At the DFT-LDA level, tellurium on the arsenic site (site 3 of 5) in rhombohedral In2Al3As5 (R3m, #160) (20% Te) shows a unit-cell parameter a of 4.190 Å, a c-axis lattice parameter of 51.06 Å, an avg. dopant–NN distance (4 neighbors) of 2.683 Å and a volume change per atom of 5.964 %. At the PBE+D3(BJ) level, an atomically thin sheet of rhombohedral Cd2AsBr (R3m, #160) (4 layers) shows a nearest-neighbor distance averaged over all atoms of 2.645 Å, an out-of-plane distance between the outermost atoms of 25.27 Å and an average layer spacing d_avg of 7.133 Å. At the revTPSS level, an α-cesium chloride(110) slab (11.5 Å film) shows a computed lowest direct bandgap of 4.749 eV. In the lab, bulk CsCl (Pm-3m) shows a band gap of 8.3 eV. At the PET-OMat-S (machine-learned potential) level, a cubic cobalt(111) slab (Fm-3m, #225) (18.0 Å film) shows a surface energy γ of 2.06 J m-2. Measurements on Co (Fm-3m) find a mean surface energy of 1.95 J/m² (solid at melting point).